At the r2SCAN+rVV10 level, Cu₂MgSiSeS₃ [No. 8] shows an atomic volume of 19.1 A^3/atom.

At the r2SCAN level, NaHo₄S₅ [No. 71] shows an atomic volume of 20.8 A^3/atom.

According to HSE06, SnPN₃ [No. 4] has an atomic volume of 13.6 A^3/atom.

As measured, LuPt2Si2 (I4/mmm) has a volume of 16.67 Å³/atom (diffraction). According to r2SCAN, LuPt2Si2 [I4/mmm] has an atomic volume of 16.7 A^3/atom.

According to r2SCAN, LiAg6Cd [P4/mmm] has an atomic volume of 17.2 A^3/atom.

At the r2SCAN level, CuAs [P63/mmc] shows an atomic volume of 15.8 A^3/atom.

At the r2SCAN level, CaBr4 [P-1] shows an atomic volume of 32.0 A^3/atom.

When CaMoO4 (I41/a) is measured, the volume is 12.98 Å³/atom (diffraction). According to r2SCAN, scheelite-type CaMoO₄ (nonmagnetic calculation) has an atomic volume of 12.9 A^3/atom.

At the r2SCAN level, CaZnOS [No. 186] shows an atomic volume of 17.3 A^3/atom.

According to r2SCAN+rVV10, Cd₄Te₃Se [No. 215] has an atomic volume of 33.0 A^3/atom.

According to r2SCAN, Ti₂Ag₅ [No. 139] has an atomic volume of 17.2 A^3/atom.

According to r2SCAN+U, ZnCoFe₄O₈ [No. 160] has an atomic volume of 10.7 A^3/atom.

At the r2SCAN level, half-Heusler MgPdSb shows an atomic volume of 20.8 A^3/atom.

At the r2SCAN+rVV10 level, Sr₂Pt₃ZnSi₄ [No. 115] shows an atomic volume of 18.2 A^3/atom.

According to r2SCAN, YNiAg [No. 63] has an atomic volume of 19.0 A^3/atom.

According to PBEsol, PaC [Fm-3m] has an atomic volume of 15.9 A^3/atom.